Computed values

| Formula | Space group | Case | Method | Result | measured |
|---|---|---|---|---|---|
| Gd5Ru3Zn2 | I213 | - | PBE+U | unit-cell edge length a 9.682 Å | - |
| Mn2AlSb | P2_1 | +0.8% equibiaxial strain in (100) | PBE | DOS within ~0.2 eV of EF 0.531 states/eV per atom; spin polarisation near the Fermi level -38.00 %; maximum site-projected spin moment 2.381 μ_B; strain energy per atom 1.253 meV per atom; average in-plane stress (σxx + σyy)/2 (tensile > 0) 1.543 GPa | - |
| TiBiFe2O6 | R3 | - | PBE | DOS within ~0.2 eV of EF 0.758 states/eV per atom; spin polarisation near the Fermi level 19.71 %; maximum site-projected spin moment 3.359 μ_B | - |
| CoNiCu | I4mm | - | AM05 | average volume per atom 10.6 Å³ per atom | - |
| W3Ni2 | P4/mmm | - | SevenNet-0 (machine-learned potential) | c44 77.89 GPa; ν (Hill average) 0.434; longitudinal wave speed cL in a polycrystal 4.707 km s⁻¹; isotropic aggregate VS 1.605 km s⁻¹; Debye temperature ΘD from the average sound velocity 225.5 K | - |
| 4H-zinc sulphide | P6_3mc | -4.5% equibiaxial strain in (0001) | PET-MAD-S 1.6+D3(BJ) (machine-learned potential) | average volume per atom 18.1 Å³ per atom | unstrained ZnS (4-layer polytype, P63mc): volume = 19.81 Å³/atom (diffraction) |
| In2GaP3 | I-4m2 | -3% biaxial strain in the (001) plane | PBEsol+D3 | strain energy per atom 14.49 meV per atom; average in-plane stress (σxx + σyy)/2 (tensile > 0) -3.328 GPa | - |
| elpasolite Cs2NaBiF6 | - | - | PBE | me* 2.71 mₑ | - |
| FeCo2Ni | P4/mmm | +3.6% equibiaxial strain in (001) | EAM (force field) | average volume per atom 11.2 Å³ per atom | - |
| Ru2CoAg | Pmmm | - | MACE-MPA-0 (machine-learned potential) | lowest optical phonon frequency at Γ (imaginary shown as negative) 111.4 cm-1 | - |
| MoCr3O8 | Pm | - | r2SCAN+rVV10 | net spin moment 0.62 μB/atom | - |
| β-cobalt aluminide | - | ε_[111] = +1%, uniaxial | PBE | unit-cell edge length a 2.857 Å; crystal density 6.117 g/cm^3; mean distance to the closest neighbouring atom 2.468 Å; shortest Al–neighbor distance in the first coordination shell 2.468 Å; distance from Al to its farthest first-shell neighbor 2.494 Å; mean transverse normal strain -0.185 % | unstrained CoAl (B2, Pm-3m): a = 2.863 Å; unstrained CoAl (Pm-3m): density = 6.07 g/cm³ (pycnometric) |